Computed values

r2SCAN+rVV10 gives orthorhombic Na2AuAs (sodium gold arsenide) (Cmcm, orthorhombic) an average volume per atom of 22.0 Å³ per atom.

r²SCAN gives hexagonal Rb2NaAs (rubidium sodium arsenide) (P6_3/mmc, hexagonal) an average volume per atom of 35.9 Å³ per atom.

r²SCAN gives MgRh2Al (P4/mmm) an average volume per atom of 13.9 Å³ per atom.

r2SCAN+rVV10 predicts that monoclinic WOBr2 (C2/m, monoclinic) has an average volume per atom of 21.5 Å³ per atom.

r²SCAN predicts that hexagonal Th2K2P3F (P-6m2, hexagonal) has an average volume per atom of 27.3 Å³ per atom.

r²SCAN gives KAg3Nb4O12 (Pm) an average volume per atom of 12.5 Å³ per atom.

In experiments on LiBF4 (P3121), the volume is 12.67 Å³/atom (200 K, diffraction). r²SCAN gives tetragonal LiBF4 (I-4, tetragonal) an average volume per atom of 14.8 Å³ per atom.

r2SCAN+D4 gives tetragonal LiLuCl4 (lithium lutetium chloride) (I4_1/a, tetragonal) an average volume per atom of 21.6 Å³ per atom.

PBE predicts that tetragonal Ti2FeP2 (titanium iron phosphide) (I-42d, tetragonal) has an average volume per atom of 14.7 Å³ per atom.

r²SCAN predicts that tetragonal intermetallic Ir5PtBe3 (I4mm, tetragonal) has an average volume per atom of 12.0 Å³ per atom.

r2SCAN+rVV10 gives argyrodite Li6O5PCl an average volume per atom of 10.5 Å³ per atom.

PBEsol gives BiTe2 (P-3m1) an average volume per atom of 32.5 Å³ per atom.

Experiment gives BAs (F-43m) a volume of 13.63 Å³/atom (diffraction). r2SCAN+rVV10 gives cubic BAs (F-43m, cubic) an average volume per atom of 13.6 Å³ per atom.

optB86b-vdW predicts that monoclinic NbO2Cl (P2_1/m, monoclinic) has an average volume per atom of 18.4 Å³ per atom.

r²SCAN predicts that TaReO6 (P1) has an average volume per atom of 13.6 Å³ per atom.

r2SCAN+rVV10 gives orthorhombic PbO2H2 (Fdd2, orthorhombic) an average volume per atom of 12.5 Å³ per atom.

In experiments on Sb2S3 (Pnma), the volume is 24.37 Å³/atom (diffraction). r²SCAN gives Sb2S3 (Fdd2) an average volume per atom of 30.1 Å³ per atom.

r²SCAN predicts that tetragonal TbPd2P2 (terbium palladium phosphide) (I4/mmm, tetragonal) has an average volume per atom of 16.5 Å³ per atom.

As measured, CaTiO3 (Pnma) has a volume of 11.17 Å³/atom (diffraction). r²SCAN predicts that rhombohedral CaTiO3 (calcium titanium oxide) (R-3, rhombohedral) (spin polarization neglected) has an average volume per atom of 12.1 Å³ per atom.

As measured, GeTe2O6 (P21/c) has a volume of 14.81 Å³/atom (293 K, diffraction). r²SCAN predicts that monoclinic GeTe2O6 (P2_1, monoclinic) has an average volume per atom of 14.4 Å³ per atom.

r²SCAN predicts that cubic intermetallic NaCaHg2 (Fm-3m, cubic) has an average volume per atom of 25.5 Å³ per atom.

Measurements on SrCu2Si2 (I4/mmm) find a volume of 17.64 Å³/atom (diffraction). r²SCAN predicts that tetragonal SrCu2Si2 (strontium copper silicide) (I4/mmm, tetragonal) has an average volume per atom of 17.2 Å³ per atom.

r²SCAN gives GaNbOCl5 (P-1) an average volume per atom of 29.4 Å³ per atom.

r2SCAN+rVV10 gives triclinic UNbVO8 (uranium niobium vanadium oxide) (P-1, triclinic) an average volume per atom of 13.3 Å³ per atom.

r²SCAN gives orthorhombic ReP (rhenium phosphide) (Pnma, orthorhombic) an average volume per atom of 13.7 Å³ per atom.

r2SCAN+rVV10 predicts that tetragonal RbAuTe2 (rubidium gold telluride) (P4/mbm, tetragonal) has an average volume per atom of 35.0 Å³ per atom.

Experimentally, NbAs (I41md) has a volume of 17.39 Å³/atom (diffraction). r²SCAN gives cubic NbAs (niobium arsenide) (Fm-3m, cubic) (spin polarization neglected) an average volume per atom of 18.2 Å³ per atom.

r2SCAN+rVV10 gives monoclinic KMo2TcTe3 (potassium molybdenum technetium telluride) (Pm, monoclinic) an average volume per atom of 26.0 Å³ per atom.

r²SCAN gives cubic Bi2Si3O12B2 (I2_13, cubic) an average volume per atom of 14.0 Å³ per atom.

As measured, BaHCl (P4/nmm) has a volume of 23.32 Å³/atom (diffraction). rev-vdW-DF2 predicts that PbFCl-type BaHCl has an average volume per atom of 22.8 Å³ per atom.

r²SCAN gives orthorhombic LiTi3N4 (lithium titanium nitride) (Cmmm, orthorhombic) an average volume per atom of 9.3 Å³ per atom.

Experiment gives Bi2O3 (P-421c) a volume of 16.88 Å³/atom (diffraction). r²SCAN predicts that Bi2O3 (C2/m) has an average volume per atom of 16.5 Å³ per atom.